Calculated properties

[DFT (LDA)] Pb2SnSTe2 (P-3m1): elastic constant C44 = 52.76 GPa, Poisson's ratio (Hill average) = 0.245, longitudinal speed of sound in a polycrystal = 3.522 km/s, transverse speed of sound in a polycrystal = 2.047 km/s, elastic Debye temperature = 220.4 K
[DFT-PBEsol] Ga2AlNAs2 (I-4m2): elastic constant C44 = 54.88 GPa, Poisson's ratio (Hill average) = 0.282, Vickers hardness (empirical estimate) = 6.972 GPa, longitudinal speed of sound in a polycrystal = 5.535 km/s, transverse speed of sound in a polycrystal = 3.049 km/s, elastic Debye temperature = 383.2 K
[PET-OMat-S (machine-learned potential)] Ag2Ga3 (P-3m1): elastic constant C44 = 6.33 GPa, Poisson's ratio (Hill average) = 0.439, longitudinal speed of sound in a polycrystal = 3.242 km/s, transverse speed of sound in a polycrystal = 1.070 km/s, elastic Debye temperature = 134.9 K
[GFN1-xTB (tight binding)] titanium monosulfide (P4/nmm): elastic constant C44 = -211.5 GPa
[PET-OMAD-S (machine-learned potential)] InAl3N2As2 (P-4m2): elastic constant C44 = 41.46 GPa, Poisson's ratio (Hill average) = 0.339, Vickers hardness (empirical estimate) = 5.902 GPa, longitudinal speed of sound in a polycrystal = 5.842 km/s, transverse speed of sound in a polycrystal = 2.883 km/s, elastic Debye temperature = 378.6 K
[PET-OMAD-S (machine-learned potential)] α-Zr (P63/mmc), at 4.5 GPa: elastic constant C44 = 24.90 GPa, Poisson's ratio (Hill average) = 0.379, longitudinal speed of sound in a polycrystal = 4.423 km/s, transverse speed of sound in a polycrystal = 1.956 km/s, elastic Debye temperature = 236.7 K [experiment: Zr (P63/mmc) at ambient pressure: C44 = 32 GPa (single crystal, ultrasonic), longitudinal speed of sound = 4.65 km/s (polycrystal, 293 K), transverse speed of sound = 2.25 km/s (polycrystal, 293 K); Zr (α (hcp), P63/mmc) at ambient pressure: Poisson's ratio = 0.35 (298 K), Debye temperature = 291 K]
[PET-OMAD-S (machine-learned potential)] O3-NaRhO2 (R-3m): elastic constant C44 = 59.70 GPa, Poisson's ratio (Hill average) = 0.269, longitudinal speed of sound in a polycrystal = 5.928 km/s, transverse speed of sound in a polycrystal = 3.330 km/s, elastic Debye temperature = 500.0 K
[DFT-PBEsol] rhombohedral antimony (R-3m), at 2 GPa: elastic constant C44 = 52.15 GPa, Poisson's ratio (Hill average) = 0.262, longitudinal speed of sound in a polycrystal = 3.736 km/s, transverse speed of sound in a polycrystal = 2.123 km/s, elastic Debye temperature = 229.8 K, mean Fermi velocity = 6.725 10⁵ m/s [experiment: Sb (R-3m) at ambient pressure: C44 = 39.3 GPa (single crystal, 295 K), Poisson's ratio = 0.33 (293 K), transverse speed of sound = 1800 m/s (295 K), Debye temperature = 211 K (low-temperature value); Sb (α-As type, R-3m) at ambient pressure: longitudinal speed of sound = 3140 m/s]
[MACE-MPA-0 (machine-learned potential)] MgZnSe2 (R-3m): elastic constant C44 = 29.46 GPa, Poisson's ratio (Hill average) = 0.298, longitudinal speed of sound in a polycrystal = 4.605 km/s, transverse speed of sound in a polycrystal = 2.470 km/s, elastic Debye temperature = 302.2 K
[PET-OMAD-S (machine-learned potential)] thallium antimony telluride (R-3m): elastic constant C44 = 30.28 GPa, Poisson's ratio (Hill average) = 0.276, longitudinal speed of sound in a polycrystal = 2.762 km/s, transverse speed of sound in a polycrystal = 1.537 km/s, elastic Debye temperature = 160.1 K
[DFT-PBE] LiMgPdCd (F-43m): elastic constant C44 = 46.70 GPa, Poisson's ratio (Hill average) = 0.341
[MACE-MPA-0 (machine-learned potential)] TiTaRu2 (P4/mmm): elastic constant C44 = 66.95 GPa, Poisson's ratio (Hill average) = 0.380, longitudinal speed of sound in a polycrystal = 5.067 km/s, transverse speed of sound in a polycrystal = 2.231 km/s, elastic Debye temperature = 303.0 K